Computed values

A neutral Cr vacancy in CrB2 [P63/mmc] (48-atom cell, Cr-rich) was studied in DFT-HSE06 (remark: doubtful: it includes the strain energy of another functional's geometry), where its formation energy equals 2.69 eV.

Within DFT-r2SCAN, Rb3SF [Pm-3m] is found to have a longitudinal acoustic velocity (polycrystalline average) of 3.483 km/s, an isotropic aggregate V_S of 1.950 km/s and a Debye temperature (elastic) of 208.3 K.

Sc₅RhAu₄ [P4/mmm, #123] was studied in r2SCAN+SOC, where its density of electronic states g(E) within roughly 0.2 eV on either side of the Fermi level equals 0.649 states/eV per atom.

Within DFT-HSE06, a neutral F vacancy in BaO2F [R3m] (32-atom cell, from the pure elements) (remark: doubtful: it includes the strain energy of another functional's geometry) is found to have a formation energy of 0.13 eV.

Within r2SCAN+rVV10, VCoGe (100) [Pnma, #62] (thickness t = 8.9 Å) is found to have a specific surface energy of 2.42 J/m².

Within rVV10, neutral antisite S on the Mo sublattice (next to 2 S and 4 Se) in WMo₃S₃Se₅ [Cm, #8] (24-site supercell, all Δμ = 0 relative to the elemental phases) is found to have a formation energy of 4.87 eV.

Within SG4, a Pb-on-Ir substitution in L10 VIr [P4/mmm, #123] (1/16 substitution) is found to have a substitution energy E_sub of 2.09 eV.

Within MEAM (force field), Pd2Cu7 [P-31m] is found to have a V/N of 12.2 Å³ per atom.

Within DFT-r2SCAN, a Ga-on-Al substitution in B20 PdAl (1/16 substitution) is found to have a unit-cell parameter a of 4.867 Å, an average distance from the impurity site to the 7 nearest atoms of 2.618 Å and a change in average atomic volume of 0.122 %.

Within DFT-PBEsol, the (110) surface of Hf3Zr2CN4 [I4mm] (4.5 Å film) is found to have a mean nearest-neighbour (NN) spacing of 2.194 Å, a film thickness (nucleus to nucleus) of 2.373 Å and a shortest nearest-neighbor distance of 2.157 Å.

A Br-on-N substitution (site 1 of 2) in orthorhombic zinc silicon nitride (dopant: Br, 6.25%) was studied in AM05 (remark: doubtful: the cells may differ in a second way, such as a distortion that only some of them made, so their differences needn't come from the stated change), where its computed widest gap in the density of states around E_F equals 2.086 eV and its computed energy of the lowest unoccupied state relative to the highest occupied state equals 0.977 eV.

When LaBr3 (P63/m) is measured, the optical gap is 5.4 eV (10 K, synchrotron luminescence excitation spectra). hexagonal lanthanum bromide was studied in sX-LDA, where its computed band gap equals 4.28 eV.